Computed values

Bi2IBr (C2/m, #12)
functional: PBE+D3+SOC
remark: doubtful: it includes the strain energy of another functional's geometry
E_form: -0.67 eV per atom

fluorite-type platinum dialuminide
functional: PBE
remark: doubtful: it includes the strain energy of another functional's geometry
E_form: -0.90 eV per atom
expt.: formation enthalpy = -252 kJ/mol (quoted from the de Boer and Pretorius compilations)